Calculated properties

[MACE-MPA-0 (machine-learned potential)] Ru4CoPtNi2 (P4/mmm, #123) (remark: without LO-TO splitting): highest Γ-point phonon frequency = 231 cm-1
[PBEsol] SiC (Fmmm, #69) (remark: without LO-TO splitting): highest Γ-point phonon frequency = 1135 cm-1; vs lab value: SiC (3-layer polytype, F-43m): highest zone-centre phonon = 795 cm⁻¹ (Raman)